Compound & Symmetry & System & measured & Theory & Remark & Result \\
\hline
B$_{6}$P$_{2}$AsSb$_{3}$ & #156 & -1.6% biaxial strain parallel to (10$\bar{1}$0) & - & DFT (PBEsol) & without LO-TO splitting & top optical phonon 776 cm⁻¹ \\
Zr$_{3}$VO & #221 & - & - & DFT (PBEsol) & - & density of states within about 0.2 eV of the Fermi level 0.871 states/eV per atom \\
Sr$_{4}$Sb$_{2}$O & #107 & +2.4% biaxial strain parallel to (001) & - & DFT (PBEsol) & - & energy relative to the unstrained cell 9.045 meV/atom; mean in-plane stress, positive in tension 2.008 GPa \\
W2Mo2GeSi7 & P4mm & - & - & MACE-MPA-0 (machine-learned potential) & - & energy of formation -0.38 eV per atom \\
InZrPd$_{2}$ & #123 & - & - & DFT (PBEsol) & - & volume 18.0 Å³ per atom \\
LiSr$_{2}$NS & #123 & - & - & DFT (PBEsol) & - & shear modulus (Hill average) 40.38 GPa; Young's modulus (Hill average) 98.09 GPa; elastic constant C11 141.9 GPa; elastic constant C12 31.77 GPa; elastic constant C13 16.01 GPa \\
Ti$_{3}$S$_{2}$Se$_{4}$ & #156 & - & - & rVV10 & - & lowest optical phonon at the zone centre (negative if imaginary) 25.17 cm⁻¹ \\
ordered Sn$_{0.25}$Ge$_{0.75}$Se$_{2}$ & #5 & - & - & PBEsol+D3(BJ) & doubtful: it includes the strain energy of another functional's geometry & energy of mixing from GeSe2 and SnSe2 in the I-42d structure 1.913 meV/atom \\
KSnFI$_{2}$ & #11 & +1.5% biaxial strain parallel to (001) & - & HSE06+D3(BJ) & - & calculated smallest direct gap 3.137 eV; energy relative to the unstrained cell 1.266 meV/atom; mean in-plane stress, positive in tension 0.434 GPa \\
AlB3NAs3 & Pm & - & - & hybrid DFT (HSE06) & - & lowest optical phonon at the zone centre (negative if imaginary) -97.81 cm⁻¹ \\
ZnSbSe & #31 & - & - & rev-vdW-DF2 & - & calculated band gap 0.00 eV \\
Hf$_{3}$SeS$_{5}$ & #146 & - & Hf3SeS5 (alloy, P-3m1): band gap = 1.73 eV (300 K, optical absorption edge) & DSH+SOC & - & calculated smallest direct gap 2.510 eV \\
ordered Mg$_{0.5}$Zn$_{1.5}$Ni & #191 & using the MgPd$_{2}$Zn$_{3}$ cell parameters & - & mBEEF & - & calculated band gap 0.00 eV \\
Ti$_{2}$WIn & #123 & - & - & PET-OMat-S (machine-learned potential) & - & elastic constant C44 76.68 GPa; Poisson's ratio (Hill average) 0.277; longitudinal speed of sound in a polycrystal 4.911 km/s; transverse speed of sound in a polycrystal 2.729 km/s; elastic Debye temperature 347.1 K \\
SrPdZnGa & #8 & - & - & vdW-DF2 & - & volume 25.1 Å³ per atom \\
Cs$_{3}$TeO$_{4}$F & #215 & - & - & DFT (PBEsol) & - & shear modulus (Hill average) 9.03 GPa; Young's modulus (Hill average) 24.01 GPa; elastic constant C11 31.85 GPa; elastic constant C12 19.18 GPa; elastic constant C44 11.47 GPa \\
ordered Sc$_{2}$Se$_{1.75}$S$_{1.25}$ & #5 & - & - & DFT (PBEsol) & - & highest zone-centre vibration of the computed cell 325.9 cm⁻¹; energy of mixing from Sc2S3 and Sc2Se3 in the Fddd structure 6.411 meV/atom; hole mass (harmonic mean over directions) 0.337 m_e \\
SrSb2Sc2O7 & R32 & - & - & DFT (PBEsol) & - & lowest optical phonon at the zone centre (negative if imaginary) 31.28 cm⁻¹; mean electronic relative permittivity 3.705; long-wavelength refractive index (mean over directions) 1.925 \\
ordered VOI$_{0.5}$Br$_{1.5}$ & #1 & - & - & hybrid DFT (HSE06) & - & calculated band gap 1.52 eV \\
Mg2CdO3 & P-3m1 & +0.8% biaxial strain in the (10-10) plane & - & DFT-LDA & - & volume 10.4 Å³ per atom \\
AlN & #225 & +1.2% biaxial strain parallel to (001) & unstrained AlN (P63mc): volume = 10.43 Å³/atom (diffraction) & DFT (r2SCAN) & - & volume 8.3 Å³ per atom \\
NbTaAl6 & C2/m & - & - & DFT (PBEsol) & - & elastic Debye temperature 572.6 K \\
TiWPtAl3 & Amm2 & -3% uniaxial strain along [010] & - & hybrid DFT (HSE06) & - & density of states within about 0.2 eV of the Fermi level 0.192 states/eV per atom; energy relative to the unstrained cell 6.589 meV/atom; uniaxial stress, positive in tension -4.810 GPa \\
ordered CuIn$_{0.5}$Ga$_{0.5}$Te$_{2}$ & #82 & +2.25% biaxial strain parallel to (110) & - & DFT (r2SCAN) & - & volume 29.7 Å³ per atom \\
BaAuIn$_{3}$ & #107 & -2% biaxial strain parallel to (110) & - & hybrid DFT (HSE06) & - & lowest optical phonon at the zone centre (negative if imaginary) 47.11 cm⁻¹ \\
TaInSe2 & P-6m2 & - & - & DFT (PBEsol) & - & energy of formation -0.67 eV per atom \\
ordered TaGe$_{0.25}$Si$_{1.75}$ & #99 & - & - & DFT-LDA & doubtful: it includes the strain energy of another functional's geometry & energy of formation -0.45 eV per atom \\
Mg2LuNbO6 & R3 & - & - & hybrid DFT (HSE06) & - & calculated smallest direct gap 5.470 eV \\
Sn2SiS2Se4 & P3m1 & at 1 GPa & - & HSE06+D3 & - & volume 22.8 Å³ per atom \\
3R-InCuO$_{2}$ & - & - & - & PET-OMAD-S (machine-learned potential) & - & mean lattice thermal conductivity at 300 K 17.71 W/(m K); lattice thermal conductivity across the c axis at 300 K 13.91 W/(m K); lattice thermal conductivity along the c axis at 300 K 25.32 W/(m K); mean lattice thermal conductivity at 300 K with a single isotope of each element 18.08 W/(m K) \\
Ca$_{4}$La$_{4}$IrRu & #139 & - & - & DFT (PBEsol) & - & lowest optical phonon at the zone centre (negative if imaginary) -33.87 cm⁻¹ \\
RuCu & #51 & - & - & HSE12 & doubtful & density of states within about 0.2 eV of the Fermi level 0.401 states/eV per atom; mean Fermi velocity 5.928 10⁵ m/s \\